Simulation summary

[DFT-r2SCAN] Cs2PbO3 (Cmcm): V/N = 22.6 Å³/atom
[r2SCAN+rVV10] LiMn2O3(OH)3 (Cm): enthalpy of formation = -1.75 eV atom⁻¹
[optB86b-vdW] cadmium iodide (Pmma): net magnetic moment μ = 0.00 μB/atom
[anisotropic Eliashberg theory in PBEsol] Th3ScPb3Bi (R3m): superconducting transition temperature from anisotropic Eliashberg theory = 0.0 K
[r2SCAN+rVV10] AuSn4 (P4/mcc): calculated bandgap = 0.00 eV
[DFT-HSE06] silver chromate (Fddd): calculated smallest direct gap = 1.57 eV
[r2SCAN+D4] CdCl2-type CdBr2 (R-3m): enthalpy of formation = -1.06 eV atom⁻¹ [observed: formation enthalpy = -316 kJ/mol (298 K)]
[DFT-r2SCAN] Mg2RhPt (Fm-3m): ρ_calc = 9.61 g/cm^3, energy above the lowest-energy combination of other phases = -12 meV atom⁻¹, cohesion energy = 4.37 eV atom⁻¹, N(E_F) = 0.33 per eV per atom
[DFT-r2SCAN] H3SI (R3m): optical dielectric constant calculated with r2SCAN = 4.31
[r2SCAN+rVV10] Cs2GeSbAs (P-1): V/N = 38.5 Å³/atom
[r2SCAN+U] CdMn2O3 (Imm2): net magnetic moment μ = 0.00 μB/atom
[a learned potential, on a structure that the potential relaxed and DFT didn't] silver oxide (Pbcn): MLIP-relaxed volume (no DFT relaxation) = 15.70 Å³/atom, MLIP formation energy (MLIP-relaxed structure, no DFT relaxation) = 0.001 eV atom⁻¹, ML-potential decomposition energy (negative if stable, structure relaxed by the potential and not by DFT) = 76 meV atom⁻¹ [observed: Ag2O (Pn-3m): volume = 17.50 Å³/atom (diffraction), formation enthalpy = -30.6 kJ/mol (298 K)]
[DFT-r2SCAN] defect chalcopyrite HgIn2Te4 (I-4): V/N = 36.3 Å³/atom [observed: volume = 33.81 Å³/atom (diffraction)]
[DFT-r2SCAN] YCu3Ga2 (Cmmm): calculated bandgap = 0.00 eV
[DFT-r2SCAN] BaGa7 (P4/mmm): ρ_calc = 6.16 g/cm^3, energy above the lowest-energy combination of other phases = -8 meV atom⁻¹, cohesion energy = 3.07 eV atom⁻¹, N(E_F) = 0.21 per eV per atom
[PBEsol, at 300 K with vibrations] Zr5CuBi3 (P6_3/mcm): vibrationally corrected PBEsol equilibrium volume at room temperature = 21.46 Å³/atom [observed: volume = 22.81 Å³/atom (293 K, diffraction)]